Computed values

Crystal, Symmetry, Case, Theory, Remark, Result, expt.
NbWHf2O8, Immm, -, DFT-r2SCAN, -, N(E) within ~0.4 eV of EF 0.497 states/eV per atom, -
soda niter (NaNO3), -, "+0.75% shear, axes [0001] and [11-20]", DFT (LDA), doubtful, directionally averaged hole effective mass (harmonic mean) 6.564 m_0, -
triclinic YIn2Ga9N12, "P1, No. 1", "+3% (010) biaxial strain, out-of-plane dimension fixed", MACE-MPA-0 (machine-learned potential), -, strain-induced change in total energy 20.38 meV per atom; mean in-plane stress σ∥ (positive = tensile) 7.903 GPa, -
trigonal WVSeTe3, "P3m1, No. 156", at the lattice parameters of WMoSeTe3, rev-vdW-DF2, -, magnetic moment 0.13 Bohr magnetons per atom, -
Mn2FeCo, P4/mmm, -, SevenNet-0 (machine-learned potential), -, ΔEf 0.01 eV per atom, -
HfSiO4, P2, -, SevenNet-0+D3(BJ) (machine-learned potential), -, ΔEf -3.08 eV per atom, "HfSiO4 (hafnon (zircon structure), I41/amd): formation enthalpy = -2050.6 kJ/mol (298 K, drop solution calorimetry)"
orthorhombic Sn3GeSi2N8, "Imm2, No. 44", "-2.4% (010) biaxial strain, out-of-plane dimension fixed", DFT-PBEsol, -, electron effective mass m* 0.23 m_0, -
full-Heusler NbFe2Al, Fm-3m, +0.75% biaxial strain in the (001) plane, DFT-PBE, -, strain-induced change in total energy 1.690 meV per atom; mean in-plane stress σ∥ (positive = tensile) 3.151 GPa, -
tetragonal TiGeO4, "P-4m2, No. 115", pressurized to 8 GPa, rigid-ion Morse (force field), -, atomic volume 10.4 A^3/atom, -
tetragonal ScAuGe, "P4222, No. 93", -, DFT-PBE, -, atomic volume 22.0 A^3/atom, ScAuGe (P63mc): volume = 18.34 Å³/atom (diffraction)
rhombohedral K2AlBZrO6, "R3m, No. 160", -, DFT-PBE, -, ΔEf -2.58 eV per atom, -
orthorhombic BaTiO3, -, "+2.4% (001) biaxial strain, out-of-plane dimension fixed", DFT-PBEsol, without LO-TO splitting, maximum zone-center phonon frequency (no LO-TO splitting) 520 1/cm, unstrained BaTiO3 (Amm2): highest zone-centre phonon = 532 cm⁻¹ (Raman scattering)